First-principles data

Within GFN1-xTB (tight binding), ordered MoS1.5Se0.5 (No. 164) (remark: doubtful: it relaxed to a cell whose proportions differ from the given one's by over 8%) is found to have a cell volume per atom of 19 Å³ per atom. Within GGA-PBE, ordered Sn0.2Si0.8C (No. 156) is found to have a CBM effective mass of 0.35 m_0. ordered Ga0.5In0.5YAs2 (No. 123) was studied in GGA-PBEsol, where its formation enthalpy equals -0.7 eV per atom. Within SCAN, cubic LaAlO3 (Pm-3m) (+2% uniaxial strain along [110]) is found to have a CBM effective mass of 0.54 m_0. Within CHGNet 0.3.0 (machine-learned potential), barium iron tantalate (Ba2FeTaO6) (No. 123) (remark: not the ground state; without LO-TO splitting) is found to have a highest-frequency Γ mode without LO–TO splitting of 616 cm-1. half-Heusler titanium nickel tin (No. 216) (biaxially strained by +0.75% in the (001) plane) was studied in GGA-PBE, where its cell volume per atom equals 18 Å³ per atom. Measurements on unstrained TiNiSn (F-43m) find a volume of 17.44 Å³/atom (diffraction). Within MACE-MPA-0 (machine-learned potential), aluminum nitride (AlN) (biaxially strained by -1% in the (10-10) plane) is found to have an E(ε) − E(0) of 2.213 meV per atom and a ⟨σ_∥⟩ (tension positive) of -3.328 GPa. Sc2RuBiO6 (No. 146) was studied in r²SCAN, where its computed E_g equals 0.0 eV. Within GGA-PBE, MgCdZn4O6 (No. 156) is found to have a computed direct band gap of 0.367 eV. 4H-zinc sulfide (No. 186) (biaxially strained by -0.8% in the (10-10) plane) was studied in GGA-PBEsol, where its cell volume per atom equals 19 Å³ per atom. As measured, unstrained ZnS (4-layer polytype, P63mc) has a volume of 19.81 Å³/atom (diffraction). berlinite aluminum phosphate (No. 152) (shear strain of +3.6% between the [1-100] and [11-20] directions) was studied in GGA-PBE, where its computed direct band gap equals 5.676 eV. Within GGA-PBEsol, titanium monosilicide (TiSi) (No. 65) (ε_[001] = -0.8%, uniaxial) is found to have a d_max from Si to its first coordination shell of 2.795 Å and a mean transverse strain ε_trans of 0.321 %. Within GGA-PBEsol, Rh3Al4 (I4/mmm) is found to have a cell volume per atom of 15 Å³ per atom. HgSiNBi (No. 156) was studied in GGA-PBE, where its elastic stiffness c13 equals 25.96 GPa, its elastic stiffness c33 equals 106.2 GPa, its elastic stiffness c44 equals 5.68 GPa, its Poisson's ratio (Hill) equals 0.367, its polycrystalline longitudinal sound velocity equals 2.983 km s⁻¹ and its polycrystalline shear wave velocity equals 1.368 km s⁻¹. Within GGA-PBEsol, ceria (CeO2) (No. 225) is found to have a cell volume per atom of 13 Å³ per atom. Measurements on CeO2 (Fm-3m) find a volume of 13.19 Å³/atom (295 K, diffraction). Within GGA-PBEsol, Ga5ScN6 (No. 8) (remark: doubtful) is found to have a direction-averaged hole mass m_h (harmonic mean) of 0.588 m_0.